HSE06 gives Cl substituting for Se (site 2 of 3) in a sheet of Mo2SSe3 (1 in 18) (remark: doubtful: the k-mesh, or the interpolation on it, may be too coarse) a calculated maximum bandgap in the neighbourhood of the Fermi energy of 1.751 eV.
HSE06 gives Zn8S5Se3 (space group R3m) a calculated maximum bandgap in the neighbourhood of the Fermi energy of 2.567 eV and a calculated occupied-unoccupied gap of 2.567 eV.
optB88-vdW gives an As<sub>Se</sub> center (site 1 of 2) in Pb<sub>3</sub>SSe<sub>2</sub> (space group P-1) (1 in every 8 substituted) a calculated maximum bandgap in the neighbourhood of the Fermi energy of 0.385 eV and a calculated occupied-unoccupied gap of 0.000 eV.
HSE06 gives a B<sub>Be</sub> center in BeCdGeO<sub>4</sub> (space group I-4) (1 in every 5 substituted) a calculated maximum bandgap in the neighbourhood of the Fermi energy of 3.897 eV and a calculated occupied-unoccupied gap of 0.000 eV.
HSE06 gives a neutral V<sub>Cl</sub> center in KLiCu<sub>2</sub>Cl<sub>4</sub> (space group I222) (32-atom simulation cell) a calculated maximum bandgap in the neighbourhood of the Fermi energy of 1.634 eV, a calculated occupied-unoccupied gap of 1.226 eV and a net magnetic moment of the simulation cell (spin only) of 1 Bohr magnetons.
PBEsol0 predicts that CoCl<sub>3</sub> (space group C2/m) has a calculated maximum bandgap in the neighbourhood of the Fermi energy of 4.001 eV and a calculated occupied-unoccupied gap of 4.001 eV.
HSE06 predicts that an I<sub>Cl</sub> center in Ba<sub>2</sub>NCl (space group R-3m) (1 in every 7 substituted) has a calculated maximum bandgap in the neighbourhood of the Fermi energy of 1.948 eV and a calculated occupied-unoccupied gap of 1.948 eV.
HISS gives a neutral V<sub>O</sub> center (site 2 of 2) in BaZnO<sub>2</sub> (space group Cmcm) (32-atom simulation cell) a calculated maximum bandgap in the neighbourhood of the Fermi energy of 3.056 eV and a calculated occupied-unoccupied gap of 3.056 eV.
HSE06 predicts that a Pt<sub>Ag</sub> center (4-fold site) in Ag<sub>2</sub>SiS<sub>3</sub> (space group P2<sub>1</sub>/c) (6.25% Pt doping) has a calculated maximum bandgap in the neighbourhood of the Fermi energy of 1.401 eV, a calculated occupied-unoccupied gap of 1.401 eV, a net magnetic moment of the simulation cell (spin only) of 1 Bohr magnetons and a maximum site-projected spin moment of 0.470 Bohr magnetons.
HSE06@PBE gives alpha-Bi<sub>2</sub>SeO<sub>5</sub> a calculated maximum bandgap in the neighbourhood of the Fermi energy of 4.030 eV and a calculated occupied-unoccupied gap of 4.030 eV.
HSE12 predicts that a Cr<sub>Pt</sub> center in Sr<sub>3</sub>CuPtO<sub>6</sub> (space group C2/c) (1 in every 4 substituted) (remark: not the ground state; doubtful) has a calculated maximum bandgap in the neighbourhood of the Fermi energy of 2.918 eV.
HSE06 predicts that Rb<sub>2</sub>As<sub>3</sub> (space group Fmmm) has a calculated maximum bandgap in the neighbourhood of the Fermi energy of 0.933 eV and a calculated occupied-unoccupied gap of 0.933 eV.
r2SCAN+D3(BJ)+SOC predicts that a Se<sub>As</sub> center in Sr<sub>4</sub>As<sub>2</sub>Te (space group I4<sub>1</sub>/amd) (1 in every 8 substituted) has a calculated maximum bandgap in the neighbourhood of the Fermi energy of 1.416 eV and a calculated occupied-unoccupied gap of 0.000 eV.
Experiment gives undoped HgTe (F-43m) a band gap of 0 eV (a semimetal, at an unstated temperature). PBEsol gives a Ge<sub>Hg</sub> center in zinc-blende HgTe (1 in every 16 substituted) a calculated maximum bandgap in the neighbourhood of the Fermi energy of 0.226 eV and a calculated occupied-unoccupied gap of 0.226 eV.
HSE06 predicts that Cs<sub>3</sub>MnF<sub>7</sub> (space group P4/mbm) has a calculated maximum bandgap in the neighbourhood of the Fermi energy of 4.282 eV, a calculated occupied-unoccupied gap of 4.282 eV and a maximum site-projected spin moment of 2.662 Bohr magnetons.
evGW@r2SCAN gives a Pt<sub>Li</sub> center in NaLi<sub>2</sub>AsO<sub>4</sub> (space group Pmn2<sub>1</sub>) (12.5% Pt doping) a calculated maximum bandgap in the neighbourhood of the Fermi energy of 4.378 eV and a calculated occupied-unoccupied gap of 4.378 eV.